Benchmark for Cu2Sb (P4/nmm)

Young's modulus
- calculated, r²SCAN: 107 GPa
- calculated, r²SCAN+rVV10: 114 GPa
- calculated, GGA-PBEsol: 108 GPa
- calculated, PET-OMAD-S (machine-learned potential): 94.37 GPa
- lab: 101 GPa (intermetallic grain in 70Bi-20Sb-10Cu solder, nanoindentation)

Lattice constant c
- calculated, r²SCAN: 6.057 Å
- calculated, r²SCANh: 6.103 Å
- calculated, optB86b-vdW: 6.127 Å
- calculated, HSEsol: 6.089 Å
- calculated, HSE: 6.169 Å
- calculated, GGA-PBEsol: 6.049 Å
- calculated, GGA-PBE: 6.149 Å
- calculated, RPBE: 6.182 Å
- calculated, PBE0: 6.161 Å
- calculated, r²SCAN+rVV10: 6.038 Å
- calculated, LDA: 5.953 Å
- calculated, optB88-vdW: 6.163 Å
- calculated, rev-vdW-DF2: 6.134 Å
- calculated, OFR2: 6.037 Å
- lab: 6.09 Å (Cu2Sb type)
- lab: 6.07 Å (γ (C38))
- lab: 6.103 Å (C38 type, tetragonal, X-ray diffraction)
- lab: 6.092 Å (tetragonal)

Density
- calculated, GGA-PBE: 8.27 g/cm³
- calculated, r²SCAN: 8.53 g/cm³
- calculated, r²SCAN+D4: 8.67 g/cm³
- calculated, LDA: 9.02 g/cm³
- calculated, GGA-PBEsol: 8.718 g/cm³
- calculated, r²SCAN+rVV10: 8.66 g/cm³
- lab: 8.42 g/cm³ (cuprostibite, calculated from cell, natural mineral, X-ray)
- lab: 8.339 g/cm³

Volume
- calculated, LDA: 15.27 Å³/atom
- calculated, revPBE+D3: 15.28 Å³/atom
- calculated, HSE: 16.45 Å³/atom
- calculated, PET-OMat (a learned potential that was trained on PBE), at its own relaxed structure and not DFT's: 16.46 Å³/atom
- calculated, r²SCAN: 16.14 Å³/atom
- calculated, r²SCAN+SOC: 16.16 Å³/atom
- calculated, GGA-PBE: 16.65 Å³/atom
- calculated, vdW-DF2: 18.93 Å³/atom
- calculated, PBE0: 16.4 Å³/atom
- calculated, LAK: 17.23 Å³/atom
- calculated, GGA-PBEsol: 15.78 Å³/atom
- calculated, HSEsol: 15.84 Å³/atom
- calculated, SevenNet-l3i5 (machine-learned potential): 16.46 Å³/atom
- calculated, HSE06+D3: 15.32 Å³/atom
- lab: 16.28 Å³/atom (diffraction)